Computed values

formula & symmetry & system & functional & remark & result & measured \\
\hline
Cu1 Sc3 Se7 Sn1 & P6_3 & - & DFT (r2SCAN) & - & enthalpy of formation -1.2 eV/atom & - \\
Fr4 Mg2 S1 Se3 & Cm & - & DFT (r2SCAN) & - & electron effective mass 0.24 m₀ & - \\
Br2 H1 Tl1 & I4/mcm & +1.5% shear deformation between [110] and [001] & DFT (PBEsol) & - & electron effective mass 0.27 m₀ & - \\
4H-metallic silver & P6_3/mmc & -3% uniaxial deformation along [0001] & revTPSS & doubtful: the k-mesh, or the interpolation on it, may be too coarse & ΔE vs. the undeformed cell 7.993 meV per atom; axial stress under uniaxial loading (tensile positive) -4.357 GPa & - \\
Al5 Co1 Ni4 & P3m1 & - & EAM (force field) & doubtful: it relaxed to a cell whose proportions differ from the given one's by over 8% & bulk modulus B0 69 GPa & - \\
Al1 Ca1 Pt2 Si1 & P4/nmm & - & DFT (r2SCAN) & - & lowest ω_opt(Γ) (< 0 if imaginary) 59.36 1/cm & - \\
K2 O13 V6 & C2/m & - & PBE+U & - & enthalpy of formation -2.5 eV/atom & - \\
Sb4 Sc2 Zn1 & P-4m2 & -0.8% (001) biaxial strain & vdW-DF2 & doubtful & ΔE vs. the undeformed cell 0.979 meV per atom & - \\
Bi1 O3 Ti1 & P6_3/mmc & lattice parameters set to GdTiO3 values & hybrid DFT (HSE06) & - & theoretical band gap Eg 0.0 eV & - \\
TaCo5 & C2/m & - & hybrid DFT (HSE06) & - & total magnetic moment per atom 1.4 μB per atom & - \\
Mg1 Pb1 Sn2 Te4 & Cmmm & - & DFT (LDA) & - & mean atomic volume 30 Å³/atom & - \\
Ni2In-type Mn2Sn & P6_3/mmc & collinear AFM, moments changing sign from one (11-20) plane to the next & DFT (PBEsol) & - & crystal density 8.424 g/cc; nearest-neighbor distance averaged over all atoms 2.581 Å & - \\
Ag2 Ba1 P2 Sr1 & P-3m1 & - & MACE-MPA-0 (machine-learned potential) & - & lowest ω_opt(Γ) (< 0 if imaginary) 71.25 1/cm & - \\
Tl2RbAsF6 & Fm-3m & - & PET-MAD-S 1.6 (machine-learned potential) & - & mean atomic volume 20 Å³/atom & - \\
C2H4N2Se2 & P2_1/c & P = 0.5 GPa & HSE06+D3 & - & largest H–ligand distance in the first coordination shell 1.085 Å; relative volume change -4.896 % & - \\
1T-PtS2 & P-3m1 & - & PET-OMat-S+D3(BJ) (machine-learned potential) & doubtful: it relaxed to a cell whose proportions differ from the given one's by over 8% & mean atomic volume 17 Å³/atom & volume = 18.26 Å³/atom (diffraction) \\
Nb5 P6 Ta1 & Amm2 & -3% (100) biaxial strain & PET-MAD-S 1.6 (machine-learned potential) & - & mean atomic volume 15 Å³/atom & - \\
Cu1 La1 Se1 & P4/nmm & - & DFT (PBEsol) & - & enthalpy of formation -0.7 eV/atom & - \\
Ga1 La1 Ni1 Si1 & Cmcm & - & DFT (r2SCAN) & - & bulk modulus B0 100 GPa & - \\
In1 Mn7 N2 & P4/mmm & - & DFT (r2SCAN) & doubtful: it includes the strain energy of another functional's geometry & enthalpy of formation -0.1 eV/atom & - \\
Ba1 Pb5 & P6/mmm & - & rev-vdW-DF2 & - & mean atomic volume 35 Å³/atom & - \\
Ag2 In2 S3 Te1 & C2 & - & AM05 & - & enthalpy of formation -0.4 eV/atom & - \\
As2 La2 S1 Sc4 & Cm & - & r2SCAN+D3(BJ) & - & enthalpy of formation -1.2 eV/atom & - \\
Cl2 Cr1 F1 & Immm & - & LDA+U & - & maximum local spin moment 2.505 Bohr magnetons & - \\
C26H10N4O4 & P-1 & - & r2SCAN+D3(BJ) & doubtful & electron effective mass 1.12 m₀ & - \\
Mo1 Se1 Te3 Zr1 & P3m1 & - & rVV10 & - & mean atomic volume 28 Å³/atom & - \\
Br4 Sb4 Se3 Te1 & P3m1 & - & rVV10 & - & enthalpy of formation -0.5 eV/atom & - \\
Ag1 Au1 Ni8 & P2/m & - & SevenNet-0 (machine-learned potential) & - & enthalpy of formation 0.2 eV/atom & - \\
Co1 H4 K2 O10 S2 & P-1 & - & PBEsol+DMFT & - & maximum long-time d-shell magnetic moment in the paramagnetic phase 2.873 Bohr magnetons; max. instantaneous d moment 2.895 Bohr magnetons & - \\
Ca1 Cu4 Mg2 Sr1 & P4/mmm & -2% uniaxial deformation along [100] & PET-OMAD-S (machine-learned potential) & - & mean atomic volume 19 Å³/atom & - \\
Cu1 F4 Na2 & P2_1/c & -1.2% (010) biaxial strain & DFT (r2SCAN) & - & total magnetic moment per atom 0.1 μB per atom & - \\
In2Al3P4Sb & Imm2 & - & DFT (r2SCAN) & - & mean atomic volume 24 Å³/atom & - \\